First-principles data

r²SCAN run on BHo5Te4 (space group I4) finished: formation energy = -1.3 eV/atom
r²SCAN run on Dy5BS4 (space group I4/m) finished: formation energy = -2.0 eV/atom
HSE run on FGaO (space group Pnma) finished: formation energy = -2.3 eV/atom
r2SCAN+rVV10 run on BCuHg2Se4 (space group I-4) finished: formation energy = -0.2 eV/atom
HSE run on NaLaTi2O6 (space group Pmn21) finished: formation energy = -3.2 eV/atom
r2SCAN+rVV10 run on K2SnAs2 (space group Ibam) finished: formation energy = -0.5 eV/atom
r²SCAN run on Ge6Pt4Y3 (space group P21/m) finished: formation energy = -0.9 eV/atom
r2SCAN+rVV10 run on InSe3Y (space group R3m) finished: formation energy = -1.4 eV/atom
r2SCANh run on CaZn15Si8O32 (space group P1) finished: formation energy = -2.3 eV/atom
r2SCAN+rVV10 run on Ag3InSr2 (space group Cm) finished: formation energy = -0.3 eV/atom
r²SCAN run on Ni2InO4 (space group Fd-3m) finished: formation energy = -1.3 eV/atom
r²SCAN run on Pb3Sc5 (space group P63/mcm) finished: formation energy = -0.6 eV/atom; vs expt.: formation enthalpy -490.4 kJ/mol (high-temperature direct synthesis calorimetry)
r2SCAN+rVV10 run on ordered Hg0.75Cd0.25Te (space group P-43m) finished: formation energy = -0.2 eV/atom
r²SCAN run on MoPbTi2 (space group Fm-3m) finished: formation energy = 0.0 eV/atom
HSE run on B2BaGa2O7 (space group Cmcm) finished: formation energy = -2.5 eV/atom
r²SCAN run on LiNiN (space group Pmc21) finished: formation energy = -0.1 eV/atom